DFT results

In the lab, ZnMgO2 (alloy, P63mc) shows a band gap of 4.5 eV (film).
Task: estimate the DSH result for ZnMgO2 [Cmmm] (P = 4.5 GPa).
Answer: calculated lowest direct band-gap energy E_dir 5.389 eV

Q: What does GW (G0W0@HSE06) give for ScK2O6Cl [Fm-3m]?
A: The calculated energy gap is 3.51 eV.

Q: What does r²SCAN-L give for Pt2CaGe2 [I4/mmm]?
A: The average volume per atom is 19.3 Å³/atom.

Task: estimate the r²SCAN result for Y3As2 [R-3m].
Answer: DOS near EF (about ±0.2 eV) 0.769 states/eV per atom

Q: What does HSE12s give for IrCeSi3 [I4mm] (remark: doubtful)?
A: The largest on-site spin moment is 0.982 μ_B.

Q: What does HSE give for NiAl4 [R-3m] (on the lattice of AgAl4)?
A: The calculated energy gap is 0.00 eV.

Experimentally, Ta (Im-3m) has a volume of 18.01 Å³/atom (diffraction).
Task: estimate the BEEF-vdW result for bcc tantalum.
Answer: average volume per atom 18.4 Å³/atom

Q: What does vdW-DF2 give for carbon dioxide (CO2) [Pa-3]?
A: The formation enthalpy is -1.54 eV per atom.

Q: What does r²SCAN give for Au2Hf [I4/mmm]?
A: The average volume per atom is 18.3 Å³/atom.

Task: estimate the r²SCAN+D3(BJ) result for Lu2SrSe4 [Fd-3m] (remark: doubtful: it includes the strain energy of another functional's geometry).
Answer: formation enthalpy -2.10 eV per atom

Task: estimate the RPA@r²SCAN result for Al3InN3P [Amm2] (remark: doubtful: it includes the strain energy of another functional's geometry).
Answer: formation enthalpy -0.68 eV per atom

Q: What does DFT-LDA give for HgCaBr2 [R-3m]?
A: The C13 is 10.97 GPa, the C33 is 23.14 GPa, the C44 is 6.57 GPa, the νH is 0.292, the longitudinal wave velocity of the polycrystalline aggregate is 2.264 km s⁻¹ and the polycrystalline shear wave velocity is 1.227 km s⁻¹.